When the (100) β-NaFeO2-type GeN2Zn surface (5.4 Å film) is calculated with DFT-PBE, the EA is 4.08 eV.
When the (110) surface of zinc-blende SiGe in F-43m (4.0 Å film, hydrogen-capped) is calculated with PBE0@PBE, the EA is 2.21 eV.
When HfNbO8VZr in I-4, No. 82 is calculated with LAK (remark: doubtful: it includes the strain energy of another functional's geometry), the ΔHf is -3.38 eV atom⁻¹.
In the lab, MoS2 (P63/mmc) shows an electron affinity of 4 eV. We ran r2SCAN+rVV10 on a two-dimensional crystal of 3R-MoS2 in R3m, No. 160 (2 layers) (remark: doubtful) and found that its EA is 4.33 eV.
When a two-dimensional crystal of MoS6W2 in Cm, No. 8 (1 layer) is calculated with HSE06@PBE, the computed energy band gap is 2.43 eV.
In experiments on Cd0.75Hg0.25Te (alloy, F-43m), the optical gap is 1.15 eV (film, electrodeposited as x = 0.72, annealed at 300 C with Hg loss, optical absorption). We ran DFT (LDA) on the (010) surface of Cd3HgTe4 in Cm (11.5 Å film) and found that its computed Eg (direct) is 1.225 eV.
When AlN3Sc2 in Immm, No. 71 is calculated with DFT-PBE, the V/N is 10.6 Å3/atom.
When carbon substituting for nitrogen (site 2 of 2) in BN in P-6m2, No. 187 (1 in 18) is calculated with rev-vdW-DF2, the total magnetic moment per cell is 0.999 Bohr magnetons and the maximum site-projected spin moment is 0.277 Bohr magnetons.
We ran PET-OMat-S (machine-learned potential) on Ga substituting for Si in Zn2SiO4 in I-42d (1 in 4) and found that its substitution energy E_sub is 4.83 eV.
When the (11-20) CuPt-ordered AsGa2P surface (5.9 Å film) is calculated with revPBE, the surface energy per unit area is 0.58 J/m^2.
When NbSi2 in P3212 is calculated with DFT-PBE, the lattice parameter a is 4.811 Å and the unit cell dimension c is 6.606 Å.
We ran DFT-PBEsol on CsF4Rb3 in Pm-3m, No. 221 and found that its ΔHf is -2.65 eV atom⁻¹.
When the (10-10) As2In6P3Sb surface in P31m, No. 157 (19.2 Å film) is calculated with r2SCAN+rVV10, the IP is 5.02 eV.
When the (11-20) GeSeSn2Te2 surface in P3m1, No. 156 (8.5 Å film) is calculated with DFT (LDA), the EA is 4.27 eV.
We ran DFT (r2SCAN) on a two-dimensional crystal of Cl6GaTi in R3, No. 146 (2 layers) and found that its maximum site-projected spin moment is 0.768 Bohr magnetons.
When Ge substituting for P (site 2 of 2) in B6N3AsP2 in Cm (1 in 4) is calculated with optB88-vdW, the average DOS within approximately ±0.4 eV of the Fermi level is 0.048 states/eV per atom.
We ran DFT-PBE on the (11-20) AsBr2KSn2 surface in P-6m2, No. 187 (6.3 Å film) and found that its EA is 4.13 eV.
We ran PET-OMAD-S (machine-learned potential) on C2Hf3N2Ti in P4mm, No. 99 and found that its V/N is 11.4 Å3/atom.
We ran optB88-vdW on the (100) rutile MoO2 surface in P4_2/mnm, No. 136 (4.7 Å film) (remark: doubtful: the cells may be in different spin or electronic states, so their differences needn't come from the stated change) and found that its magnetization M is 0.36 μB per atom.
We ran GFN1-xTB (tight binding) on Ga4Al2P3SbAs2 in Cm and found that its V/N is 23.3 Å3/atom.
When a neutral vacant titanium site (site 2 of 2) in Si8Ti3Zr in Amm2, No. 38 (36-atom cell) is calculated with rev-vdW-DF2, the average DOS within approximately ±0.4 eV of the Fermi level is 0.264 states/eV per atom.
As measured, InSb (F-43m) has a volume of 33.85 Å³/atom (diffraction). We ran DFT-PBE on InSb-I and found that its V/N is 36.4 Å3/atom.
We ran DFT-PBE on the (110) Cu3Ni surface in Pmmm, No. 47 (8.2 Å film) and found that its vacuum work function is 4.79 eV.
When the (10-10) Al2Si surface in P-3m1, No. 164 (17.2 Å film) is calculated with DFT-PBE, the average distance from each atom to its closest neighbor is 2.710 Å, the z_max − z_min of the slab's atomic positions is 16.31 Å and the shortest interatomic distance is 2.665 Å.
When the (100) NiSi2Ti surface in Pmn2_1, No. 31 (5.7 Å film) is calculated with DFT-PBE, the average DOS within approximately ±0.2 eV of the Fermi level is 0.749 states/eV per atom.
We ran DFT-PBE on a neutral vacant vanadium site in cubic Laves phase V2Zr (24-atom cell, Zr-rich) (remark: doubtful: it includes the strain energy of another functional's geometry) and found that its formation energy E_f is 1.97 eV.
We ran DFT-PBEsol on vanadium substituting for niobium in N3NbTi2 in I4/mmm, No. 139 (1 in 5) and found that its substitution energy E_sub is 0.00 eV.
We ran WC on a two-dimensional crystal of Bi2Br3Cl3 (remark: doubtful) and found that its EA is 4.43 eV.
When O6SnSr2Zr in P4/mbm, No. 127 is calculated with DFT-PBEsol, the conduction-band effective mass is 0.37 m₀.
As measured, OZn (P63mc) has an ionisation energy of 7.82 eV (photothreshold). We ran PBEsol+D3 on the (001) rock-salt OZn surface in Fm-3m, No. 225 (10.8 Å film) and found that its IP is 4.84 eV.
We ran vdW-DF-cx on a neutral Li interstitial in WSiC2 in P3m1 (32-atom cell) and found that its average DOS within approximately ±0.4 eV of the Fermi level is 0.324 states/eV per atom.
When a neutral Sb-on-Bi antisite (site 3 of 3) in a sheet of Bi3SbTe6 (20-atom cell) is calculated with HSE06@PBE (remark: doubtful), the computed largest eigenvalue gap in the neighborhood of the Fermi level is 1.154 eV.